DFT results

Cu5Zn2Al in I4/mmm | LDA | calculated band gap: 0.00 eV
C8H10N2 in P21/c, at 2 GPa | HISS | calculated band gap: 8.09 eV
trigonal Sr2AgHgBi2 in P3m1, -1.5% (0001) biaxial strain | HSE06 | calculated band gap: 0.00 eV
tetragonal Ta3PdAu2 in P4/mmm | HSE06 | calculated band gap: 0.00 eV
triclinic C2H6N10O2 in P-1, at a pressure of 1.5 GPa | GW (G0W0@HSE06) | calculated band gap: 6.06 eV
C36H32O4 in P-1 | PBEsol0 | calculated band gap: 5.00 eV
AgTaO3 in Pm-3m, on the lattice of KTaO3 | HSE06 | calculated band gap: 3.37 eV
SrNi2P2 in I4/mmm, +1.2% biaxial strain in the (110) plane | HSE06 | calculated band gap: 0.00 eV; vs measured: unstrained SrNi2P2 (Immm): band gap = 0 eV (a metal, no gap)
rocksalt YN, +1.5% strain along [001], no Poisson relaxation | PBEsol (remark: doubtful: the gap is so narrow that the bands may be crossed or inverted) | calculated band gap: 0.06 eV; vs measured: unstrained YN (Fm-3m): band gap = 1.5 eV
Nb5Pb in Cmmm | r2SCAN+rVV10 | calculated band gap: 0.00 eV
rhombohedral ordered Sn0.5Si0.5Pb6 in R3m | HSE06 | calculated band gap: 0.00 eV
Mg5ZnSe3Te3 in P3m1, -1.5% biaxial strain in the (11-20) plane | BLYP | calculated band gap: 1.60 eV
SrZrN2 in R-3m | PBEsol | calculated band gap: 0.16 eV
tetragonal PtPd2Al in P4/mmm | rMS-RPBEl | calculated band gap: 0.00 eV
Ga3BP2Sb2 in Cm, +4.5% shear strain between [100] and [010] | PBEsol | calculated band gap: 0.00 eV
orthorhombic InAl3AsSb3 in Amm2 | HSE06 | calculated band gap: 1.02 eV
tetragonal LuPO4 in P4/nbm | mTASK | calculated band gap: 7.11 eV; vs measured: LuPO4 (I41/amd): band gap = 8.27 eV (approximate value)
rocksalt RbF, +2% strain along [001], no Poisson relaxation | PBEsol | calculated band gap: 5.53 eV; vs measured: unstrained RbF (rock salt, Fm-3m): band gap = 10.3 eV (mostly low-temperature values)
TaMnGe in P-62m | r2SCAN | calculated band gap: 0.00 eV
monoclinic Ag4Ge2S4TeSe in Cm | HSE06 | calculated band gap: 1.44 eV
rhombohedral ordered Cd0.8Zn0.2S in R3m | r2SCAN | calculated band gap: 1.61 eV
MgCd5S3Te3 in P3m1, on the lattice of MgZn5S3Te3 | HSE06 | calculated band gap: 1.07 eV
triclinic Cs4Tl4Te4SeS in P-1, -1.5% (001) biaxial strain | HSE06 | calculated band gap: 0.00 eV
BGa3Al3Sb7 in R3m | vdW-DF-cx | calculated band gap: 0.00 eV